r²SCAN gives Tb<sub>4</sub>Ni<sub>3</sub>Rh (Pmm2) (remark: 4f moments left out) a magnetic moment of 0.0 μB/atom.
r2SCAN+U+rVV10 predicts that Mg<sub>2</sub>NiWO<sub>6</sub> (R3) has a magnetic moment of 0.0 μB/atom.
r²SCAN predicts that Zr<sub>2</sub>Ni (I4/mmm) has a volume of 19 Å³/atom. Experiment gives Zr2Ni (I4/mcm) a volume of 18.32 Å³/atom (diffraction).
r2SCAN+rVV10 gives AgNbS<sub>2</sub> (P6<sub>3</sub>mc) a volume of 18 Å³/atom.
HSE predicts that Sr<sub>4</sub>LaO(BO<sub>3</sub>)<sub>3</sub> (Cm) has a theoretical least direct gap of 5.72 eV.
r²SCAN gives HfGe2 (Cmcm) (species: O2) an energy given off on taking up O2 of 9.97 eV per molecule and a mass that the first step takes up as O2 of 9.9 %.
r2SCAN+rVV10 predicts that BiSb<sub>3</sub>Te<sub>6</sub> (Pm) has a bulk modulus of 30 GPa. Experimentally, Bi0.5Sb1.5Te3 (alloy, R-3m) has a bulk modulus of 43.7 GPa (initial sample before powdering, 4 mass% excess Te, ultrasonic).
r²SCAN gives BaPd<sub>3</sub>Sb (Imma) a formation energy of -0.7 eV/atom.